Computed values

formula  symmetry  system  functional  calculated E_g^dir [eV]  observed
Li4SrCTe  R3m, rhombohedral  -  HSE06 hybrid DFT  0.856  -
PtS2  P-3m1, trigonal  two-dimensional crystal, 3-layer-thick film  DFT-LDA  1.039  -
MoWS4  C2/m, monoclinic  two-dimensional crystal, 4-layer-thick film  GLLB-SC  1.988  bulk Mo0.5W0.5S2 (alloy, 2H, P63/mmc): smallest direct gap = 1.94 eV (80 K, reflectance spectroscopy)
SrCdZnAs2  P3m1  (11-20) surface, 4.3 Å film  HSE06@PBE  1.668  -
SnGeS4  P2/m, monoclinic  -  LDA (VWN)  0.864  -
(111) antifluorite Li2Se surface  Fm-3m, cubic  d_slab = 10.3 Å  PBE0@PBE  4.726  -
HfSSe  C2/m, monoclinic  two-dimensional crystal, 2-layer-thick film  HSE06@PBE  1.696  -
(0001) beta-Si3N4 surface  -  d_slab = 7.3 Å  BLYP  1.879  bulk Si3N4 (cubic spinel, Fd-3m): band gap = 4.8 eV (powder, soft X-ray absorption and emission spectroscopy)